| Compound | Space group | Case | Method | Remark | Result | experimental value |
|---|---|---|---|---|---|---|
| hexagonal germanium dioxide | - | - | PET-MAD-S 1.6 (machine-learned potential) | - | bulk modulus B 39 GPa | bulk modulus 30.5 GPa (quartz) |
| LiLu2NbO6 | P2_1/c | biaxial ε∥ = +1.6%, (010) plane | HISS+SOC | - | computed energy band gap 5.96 eV | - |
| CFSr | C2/m | biaxial ε∥ = -3%, (001) plane | PET-MAD-S 1.6 (machine-learned potential) | - | E(ε) − E(0) 10.45 meV/atom; mean biaxial stress (tension positive) -3.281 GPa | - |
| octahydridosilsesquioxane (H2O3Si2) | - | - | DFT (LDA) | - | mean atomic volume 11.4 A^3/atom | volume 13.20 Å³/atom (diffraction) |
| indium monosulfide (InS) | Pnnm | +1.5% uniaxial deformation along [001], cell otherwise fixed | TASK | doubtful: a control may not isolate what it is meant to, or may not be quite as described | direction-averaged hole mass mh (harmonic mean) 0.721 m0 | - |
| CuScS2 | I-42d | - | BEEF-vdW | - | mean atomic volume 21.7 A^3/atom | CuScS2 (P3m1): volume 18.40 Å³/atom (diffraction) |
| CdKLiSe2 | C2/m | - | DFT-HSE06 | - | ρ_calc 3.718 g/cm3; mean nearest-neighbour (NN) spacing 2.732 Å; cell parameter a 13.87 Å; unit-cell edge length b 4.380 Å; c-axis lattice parameter 9.423 Å; β (conventional cell) 98.94 degrees | - |
| Pt2S2SeTe | Cm | - | r²SCAN+rVV10 | - | density of electronic states g(E) within roughly 0.2 eV on either side of the Fermi level 0.186 states/eV per atom | - |